Computed values

With PET-OMat-S (machine-learned potential), we obtain for PtRuAgAl (F-43m, No. 216) a G_VRH of 44.56 GPa, a Hill-averaged Young's modulus of 123.3 GPa, a VRH Poisson's ratio of 0.384, a polycrystalline P-wave velocity of 4.468 km s⁻¹, a transverse sound velocity vt of the polycrystalline aggregate of 1.942 km s⁻¹ and a Debye temperature ΘD from the average sound velocity of 264.0 K.
With PBEsol, we obtain for NaInSe2 (R-3m) (at 4 GPa) a G_VRH of 32.18 GPa, a Hill-averaged Young's modulus of 81.95 GPa, a C11 of 114.5 GPa, a C12 of 41.96 GPa and a C13 of 39.51 GPa.
Calculations on Cs3RbPd2C4 (Cm) with PET-OMAD-S (machine-learned potential) yield a G_VRH of 11.86 GPa, a Hill-averaged Young's modulus of 31.68 GPa, a highest zone-center phonon frequency of the computed cell of 1817 1/cm, an excess enthalpy over a mechanical mixture of P-3m1 Rb2PdC2 and P-3m1 Cs2PdC2 of 2.358 meV per atom, a VRH Poisson's ratio of 0.335 and a polycrystalline P-wave velocity of 3.267 km s⁻¹.
With PET-OMAD-S (machine-learned potential), we obtain for zinc-blende ZnS (F-43m, No. 216) a G_VRH of 33.46 GPa, a Hill-averaged Young's modulus of 87.48 GPa, a C11 of 102.5 GPa, a C12 of 62.28 GPa, a C44 of 47.07 GPa and a VRH Poisson's ratio of 0.307. In the lab, it shows a shear modulus of 31.5 GPa (sphalerite, 298 K), a Young's modulus of 74.5 GPa (Cleartran grade), a C11 of 101 GPa (zincblende, single crystal, 298 K), a C12 of 65 GPa (cubic, single crystal), a C44 of 46.1 GPa (at room temperature, on a single crystal) and a Poisson's ratio of 0.32 (polycrystal, 293 K, multispectral grade).
With PET-OMat-S (machine-learned potential), we obtain for GaAl2P2N (Cm, No. 8) a G_VRH of 57.96 GPa, a Hill-averaged Young's modulus of 145.6 GPa, a VRH Poisson's ratio of 0.256, an estimated Vickers hardness (empirical correlation) of 8.751 GPa, a polycrystalline P-wave velocity of 7.350 km s⁻¹ and a transverse sound velocity vt of the polycrystalline aggregate of 4.209 km s⁻¹.
With BLYP, we obtain for calcium cyanamide (CaCN2) (R-3m, No. 166) a G_VRH of 23.01 GPa, a Hill-averaged Young's modulus of 62.11 GPa, a C11 of 98.26 GPa, a C12 of 33.43 GPa and a C13 of 49.24 GPa.
With PBEsol, we obtain for delafossite AgInO2 (R-3m) (-1% biaxial strain in the (0001) plane) a G_VRH of 31.45 GPa, a Hill-averaged Young's modulus of 87.37 GPa, a C11 of 181.1 GPa, a C12 of 80.09 GPa and a C13 of 94.14 GPa.
With PET-OMAD-S (machine-learned potential), we obtain for rock-salt lead selenide (at 4 GPa) a G_VRH of 24.30 GPa, a Hill-averaged Young's modulus of 64.95 GPa, a C11 of 172.2 GPa, a C12 of 12.97 GPa, a C44 of 7.74 GPa and a VRH Poisson's ratio of 0.336. Experiment gives PbSe (Fm-3m) at ambient pressure a shear modulus of 25.4 GPa, a Young's modulus of 65.2 GPa (300 K, from measured sound speeds, ultrasonic pulse-echo), a C11 of 123.7 GPa (300 K), a C44 of 15.9 GPa (300 K) and a Poisson's ratio of 0.28. Experiment gives PbSe (rock salt, Fm-3m) at ambient pressure a C12 of 19.3 GPa (298 K).
With PBEsol, we obtain for KLiTe (P4/nmm) a G_VRH of 12.68 GPa, a Hill-averaged Young's modulus of 31.72 GPa, a C11 of 42.48 GPa, a C12 of 8.34 GPa, a C13 of 14.45 GPa and a C33 of 31.72 GPa.
Calculations on Ti3NbH8 (Pm-3m, No. 221) with PET-OMAD-S (machine-learned potential) yield a G_VRH of 8.89 GPa, a Hill-averaged Young's modulus of 26.11 GPa, a highest zone-center phonon frequency of the computed cell of 1360 1/cm, an excess enthalpy over a mechanical mixture of Fm-3m TiH2 and Fm-3m NbH2 of -7.368 meV per atom, a VRH Poisson's ratio of 0.469 and a polycrystalline P-wave velocity of 5.714 km s⁻¹.
Calculations on L12 Ni3Ge with PET-OMAD-S (machine-learned potential) yield a G_VRH of 93.25 GPa, a Hill-averaged Young's modulus of 243.4 GPa, a C11 of 302.8 GPa, a C12 of 160.9 GPa, a C44 of 112.0 GPa and a VRH Poisson's ratio of 0.305. When Ni3Ge (Pm-3m) is measured, the C11 is 263 GPa (single crystal), the C12 is 143 GPa (L12) and the C44 is 103 GPa (single crystal).
With PBEsol, we obtain for CuAgI2 (P-4m2) a G_VRH of 10.23 GPa, a Hill-averaged Young's modulus of 28.34 GPa, a highest zone-center phonon frequency of the computed cell of 144.1 1/cm, a VRH Poisson's ratio of 0.385, a polycrystalline P-wave velocity of 3.028 km s⁻¹ and a transverse sound velocity vt of the polycrystalline aggregate of 1.311 km s⁻¹.
With LDA, we obtain for zinc-blende BeSe (F-43m) (at 12 GPa) a G_VRH of 63.63 GPa, a Hill-averaged Young's modulus of 163.7 GPa, a C11 of 185.0 GPa, a C12 of 99.10 GPa and a C44 of 82.80 GPa.
With PET-OMAD-S (machine-learned potential), we obtain for ScTi3Ru4 (Im-3m, No. 229) a G_VRH of 90.14 GPa, a Hill-averaged Young's modulus of 233.5 GPa, a highest zone-center phonon frequency of the computed cell of 310.1 1/cm, an excess enthalpy over a mechanical mixture of Pm-3m ScRu and Pm-3m TiRu of -12.91 meV per atom, a VRH Poisson's ratio of 0.295 and a polycrystalline P-wave velocity of 6.038 km s⁻¹.
With PBEsol, we obtain for GeSi7 (R3m, No. 160) a G_VRH of 60.69 GPa, a Hill-averaged Young's modulus of 148.9 GPa, a C11 of 179.3 GPa, a C12 of 51.14 GPa and a C13 of 41.85 GPa.
Calculations on InGaAlP3 (P3m1, No. 156) with GFN1-xTB (tight binding) yield a G_VRH of 33.81 GPa, a Hill-averaged Young's modulus of 87.47 GPa, a C11 of 119.8 GPa, a C12 of 46.42 GPa, a C13 of 41.94 GPa and a C33 of 135.7 GPa.